Computed values

Task: estimate the DFT-LDA result for a (110) slab of In3PAs2 [C222_1] (17.1 Å film).
Answer: IP 5.0 eV

Task: estimate the DFT (PBE) result for a (0001)-oriented slab of Rh2S3 (about 8 Å thick, with In for the outermost Rh).
Answer: IP 5.3 eV

Task: estimate the DFT (PBEsol) result for the (010) surface of Al2B3P5 [Cm] (3.4 Å film).
Answer: IP 5.7 eV

Task: estimate the revPBE result for a (11-20) slab of InLiAsCl [R3m] (6.3 Å film).
Answer: IP 4.8 eV

Q: What does PBE+D3(BJ) give for an isolated sheet of Bi5SbSeTe8 [Cm] (1 layer)?
A: The IP is 5.2 eV.

Q: What does HSEsol give for an isolated sheet of MoSeTe [P6_3mc] (2 layers) (remark: doubtful)?
A: The IP is 4.6 eV.

Task: estimate the r2SCAN meta-GGA result for the (11-20) surface of BaMgC2O6 [R-3m] (10.1 Å film).
Answer: IP 6.9 eV

Q: What does r2SCAN meta-GGA give for a (100) slab of HfO2 [C2/m] (18.9 Å film)?
A: The IP is 5.9 eV.

Q: What does DFT (PBE) give for a (0001) slab of Cu3InO2 [R-3m] (9.8 Å film)?
A: The IP is 4.5 eV.

Task: estimate the BLYP result for an isolated sheet of tungstenite (WS2) [P6_3/mmc] (3 layers).
Answer: IP 5.0 eV
Experimentally, WS2 (R3m) has an ionisation energy of 5.74 eV (film, 1 layer).

Task: estimate the optB86b-vdW result for a (110) slab of cristobalite-like GeSe2 [I-42d] (10.2 Å film).
Answer: IP 6.2 eV

Q: What does PBE+D3(BJ) give for a (010) slab of AlInB2Sb4 [Cm] (10.1 Å film)?
A: The IP is 4.5 eV.